{"formula": "zinc blende BAs", "xc": "PET-OMat-S (machine-learned potential)", "volume [Å^3/atom]": 14.0, "experimental value": "volume = 13.63 Å³/atom (diffraction)"}
{"formula": "In3AlO6", "sg": "R3", "xc": "DFT-LDA", "electron band mass [mₑ]": 0.22}
{"formula": "wurtzite AlSb", "sg": "P6_3mc, no. 186", "xc": "AM05", "electron band mass [mₑ]": 0.15, "experimental value": "AlSb (F-43m): electron mass = 0.3 m_e (mean value)"}
{"formula": "hexagonal ZnS", "case": "starting from the wurtzite structure", "xc": "AM05", "remark": "doubtful: it includes the strain energy of another functional's geometry", "energy relative to the R3m phase [meV/atom]": 0.64}
{"formula": "Co3Ni2Si10", "sg": "C2/m, no. 12", "xc": "PET-OMat-S (machine-learned potential)", "formation energy per atom [eV per atom]": -0.44}
{"formula": "dolomite-type SrB2SnO6", "xc": "SevenNet-l3i5 (machine-learned potential)", "volume [Å^3/atom]": 12.3, "experimental value": "volume = 11.82 Å³/atom (diffraction)"}
{"formula": "LiNbO3", "sg": "C2/m", "case": "+1% biaxial strain in the (001) plane", "xc": "GGA-PBE", "computed band gap [eV]": 3.54, "experimental value": "unstrained LiNbO3 (R3c): optical gap = 3.85 eV (single crystal, congruent composition, absorption edge at 322 nm)"}
{"formula": "InGa2N3", "sg": "I-4m2, no. 119", "xc": "GGA-PBEsol", "bulk modulus [GPa]": 167}